Within r²SCAN+U, V4O5 in P41 is found to have a ΔHf of -2.32 eV atom⁻¹.
AlGa₂B₃ in P1̄ was studied in DFT (r2SCAN), where its mass density equals 4.62 g/cm³, its energy above the lowest-energy combination of other phases equals 104 meV atom⁻¹, its crystal binding energy relative to isolated atoms equals 4.57 eV atom⁻¹ and its DOS at EF equals 0.16 per eV per atom.
Mo₂CaO₄ in Fd3̄m was studied in r²SCAN+U, where its elastic shear modulus equals 25 GPa and its E equals 72 GPa.
B₂TeS₂ in P1̄ was studied in r²SCAN+rVV10, where its ΔHf equals -0.36 eV atom⁻¹.
Within DFT (r2SCAN), LiB₅O₂N₄ in P4̄m2 is found to have a ΔHf of -1.68 eV atom⁻¹.
Within r²SCAN+U, Cu2MnFeIn2O8 in P21/m is found to have a ΔHf of -1.56 eV atom⁻¹.
Within r²SCAN+U, Tm4FeSbO10 in Pm is found to have an elastic shear modulus of 92 GPa and an E of 234 GPa.
WBaF₈ in Pmmn was studied in DFT (r2SCAN), where its mass density equals 6.05 g/cm³, its energy above the lowest-energy combination of other phases equals -46 meV atom⁻¹ and its crystal binding energy relative to isolated atoms equals 5.03 eV atom⁻¹.
Within DFT (r2SCAN), FeCoNiCuSr₂N₄ in Pccm is found to have a mass density of 6.05 g/cm³, an energy above the lowest-energy combination of other phases of 124 meV atom⁻¹, a crystal binding energy relative to isolated atoms of 4.39 eV atom⁻¹ and a DOS at EF of 0.11 per eV per atom.
Within DFT (PBEsol), PrH3 in Pnnm (remark: 4f moments left out) is found to have a magnetization M of 0.00 μ_B/atom.
Within DFT (r2SCAN), K₂FrAs in P3̄m1 is found to have an elastic shear modulus of 6 GPa and an E of 15 GPa.
Within DFT (r2SCAN), Ta₂NdRbO₆ in P1̄ is found to have a mass density of 6.95 g/cm³, an energy above the lowest-energy combination of other phases of 104 meV atom⁻¹ and a DOS at EF of 0.10 per eV per atom.
Within DFT (r2SCAN), Zr₇N₈ in Cmcm is found to have a ΔHf of -1.88 eV atom⁻¹.
The (0001) surface of AcBiOF4 in P3m1 was studied in DFT (r2SCAN) (remark: perhaps lowered by a distortion), where its surface energy σ equals 0.51 J/m².
HfIn₂GeTe₆ in P3 was studied in r²SCAN+rVV10, where its ΔHf equals -0.50 eV atom⁻¹.
Within HSE06 fit to orders, Fe₈O₁₅H₆ in C2 (transition: Néel) is found to have a molecular-field Néel point (HSE06 fit to ordered spin states) of 837 K, a Curie-Weiss temperature from HSE06 energy mapping of -653 K, a HSE06 spin-wave bandwidth from exchange constants fitted to magnetic orderings of 107 meV and a magnon velocity from HSE06 energy mapping of 16.4 km/s.
Within DFT (r2SCAN), ZrScMgN₃ in Cmcm is found to have a ΔHf of -1.79 eV atom⁻¹.
CSb₇ in C2/m was studied in r²SCAN+rVV10, where its calculated electronic band gap equals 0.00 eV.
AuF₃ in P6₁22 (without spin polarization) was studied in r²SCAN+rVV10, where its ΔHf equals -1.15 eV atom⁻¹. In experiments on AuF3 (P6122), the formation enthalpy is -363.6 kJ/mol (single crystal, 298 K).
Within DFT (PBEsol), Fe₅Si₃ in I4/mcm is found to have a volume per atom of 10.9 Å³ per atom. As measured, Fe5Si3 (P63/mcm) has a volume of 11.58 Å³/atom (diffraction).
Ir₃Ni₄Ta₂Se in I4/mmm was studied in r²SCAN+rVV10, where its mass density equals 14.41 g/cm³, its energy above the lowest-energy combination of other phases equals 39 meV atom⁻¹, its crystal binding energy relative to isolated atoms equals 6.67 eV atom⁻¹ and its DOS at EF equals 0.48 per eV per atom.
The (100) surface of Ba5PbNb2S10 in Fmm2 was studied in DFT (r2SCAN), where its surface energy σ equals 0.46 J/m².
Cu₂NiMn₃ in P4₂/mmc was studied in DFT (r2SCAN), where its ΔHf equals -0.10 eV atom⁻¹.
Within hybrid DFT (HSE06), ReBa₂O₄ in I4/mmm is found to have a calculated lowest direct bandgap of 2.67 eV, a mass density of 8.04 g/cm³ and an energy above the lowest-energy combination of other phases of -24 meV atom⁻¹.
Within DFT (r2SCAN), NiCo in P3̄m1 is found to have a magnetization M of 1.27 μ_B/atom. In the lab, NiCo (Fm-3m) shows a saturation moment per atom of 1.2 μB (extrapolated to 0 K and infinite field, magnetic induction).
Within r²SCAN+U, TiAl₂BeO₆ in Pnma is found to have a volume per atom of 8.8 Å³ per atom.
Cu₂SiO₃ in Cmc2₁ was studied in DFT (r2SCAN), where its mass density equals 4.71 g/cm³, its energy above the lowest-energy combination of other phases equals 149 meV atom⁻¹ and its crystal binding energy relative to isolated atoms equals 5.11 eV atom⁻¹.
Within DFT (r2SCAN), Y₂Ge₂VN₅ in P2₁ (without spin polarization) is found to have a ΔHf of -1.02 eV atom⁻¹.
Within DFT (r2SCAN), RhMnP in Pnma is found to have a magnetization M of 1.12 μ_B/atom. Measurements on RhMnP (Fe2P type, P-62m) find a saturation moment per atom of 1 μB.
Ga₃In₄Co₃ in Im3̄m (double counting: fixed, bands: pbesol, kelvin: 600) was studied in PBEsol+DMFT at 600 K with a fixed double counting, where its magnetic-ion contribution to the states at the poorer edge of the DMFT gap (0 if there is no gap or a wide band sets it) equals 0.00 %.
Within r²SCAN+rVV10, TeSe in P1 is found to have a volume per atom of 30.2 Å³ per atom.
PtRh₅Co₄ in P3̄m1 was studied in r²SCAN+DMFT at 600 K with a fixed double counting, paramagnetic, where its PM-state E_gap (DMFT) equals 0.0 eV, its largest single-axis instantaneous local moment from dynamical mean-field theory equals 1.68 μB and its largest long-lived local moment of the paramagnet along a single axis from dynamical mean-field theory equals 1.00 μB.